Simulation summary

Within r2SCAN, ordered ZnTe0.5S0.5 (space group I-42d) is found to have a ΔE_f of -0.74 eV atom⁻¹.
The (10-17) surface of Y2SiTe (space group R-3m) was studied in r2SCAN+rVV10, where its E_vac − E_F equals 4.28 eV.
Li2TeI6 (space group R-3) was studied in r2SCAN+D4, where its volume equals 35.6 Å^3/atom.
BiSc3(BO3)4 (space group R32) was studied in G₀W₀@r2SCAN (with r2SCAN's spin-orbit coupling added), where its calculated smallest direct gap from G0W0 with spin-orbit coupling equals 5.26 eV and its calculated direct QP gap minus fundamental QP gap (G_0W_0, SOC included) equals 0.07 eV.
LuMoO4 (space group P2/c) was studied in r2SCAN, where its shear modulus G equals 74 GPa and its elastic modulus (E) equals 196 GPa.
Within PBEsol, ScPtSi (space group Pnma) is found to have a compression modulus of 162 GPa.
Within r2SCAN, the (103) surface of SrZn3Ga (space group I4mm) is found to have a surface energy of 0.84 J/m2.
Within r2SCAN, the Li2Mg2Ag5(011) surface (space group P-1) is found to have a surface energy of 0.84 J/m2.
Zn3BeTe4 (space group I-42m) was studied in DD-r2SCANH with spin-orbit coupling, where its calculated band gap equals 2.74 eV.
Within G0W0 with spin-orbit coupling, Ba2BiTaO6 (space group C2/m) is found to have a calculated band gap of 3.27 eV. Experiment gives Ba2BiTaO6 (R-3) a band gap of 3.2 eV (film, 40 nm, optical absorption).
Within r2SCAN, the (101) surface of CuZn2GaS4 (space group I-42m) is found to have a surface energy of 0.64 J/m2.
the GdMg2Ir(001) surface (space group Cmcm) was studied in r2SCAN, where its E_vac − E_F equals 3.25 eV.
Within r2SCAN, ThIr2 (space group Fd-3m) is found to have a compression modulus of 216 GPa.
Fe8Co2Ge (space group C2/m) was studied in r2SCAN, where its volume equals 11.6 Å^3/atom.
Within r2SCAN+D4, La4Ir2Te (space group R-3m) is found to have a density of 8.04 g/cm3, an energy above the convex hull of competing phases of 20 meV per atom and a N(E_F) of 0.38 per eV per atom.
Within r2SCAN, the Ti2Ni3Be(10-11) surface (space group P6_3/mmc) is found to have an E_vac − E_F of 3.75 eV.